DFT results

According to PBE+D3(BJ), Sn₂Hf₃Se₆Te₄ (P3m1) has a volume of 27.0 Å³/atom. According to PBEsol, Co₃Pt₂PdO₆ (C2/m) has a volume of 10.1 Å³/atom. At the PBEsol level, Zn₄OSe₃ (R3m) shows a volume of 19.6 Å³/atom. At the r2SCAN+D4 level, ordered In₀.₂₅Ga₀.₇₅Se₀.₅S₀.₅ (P3m1) (uniaxial strain ∥ [11̄00]: +3%) shows a volume of 24.8 Å³/atom. According to rVV10, SnCdSe₂ (P6̄m2) (external pressure of 6 GPa) has a volume of 28.2 Å³/atom. According to LDA, GeSb₂S₂Te₂ (Cm) (external pressure of 1.5 GPa) has a volume of 26.4 Å³/atom. According to PBE, orthorhombic molybdenum hemicarbide has a volume of 12.5 Å³/atom. According to PBE, WC-type NbN (P-6m2) (+0.5% biaxial strain in the (0001) plane) has a volume of 11.0 Å³/atom. Measurements on unstrained NbN (P-6m2) find a volume of 10.44 Å³/atom (diffraction). At the PBE level, LiAuO (Fddd) (-1.5% uniaxial strain along [100]) shows a volume of 13.3 Å³/atom. According to MACE-MPA-0 (machine-learned potential), ordered W₀.₅Mo₀.₅Ge₀.₇₅Si₁.₂₅ (Pm) (uniaxial strain ∥ [010]: +2%) has a volume of 14.4 Å³/atom. At the PET-MAD-S 1.6 (machine-learned potential) level, Sc2GaN3 (P-3m1) shows a volume of 10.6 Å³/atom. According to PBE+D3(BJ), rocksalt germanium carbide has a volume of 10.2 Å³/atom.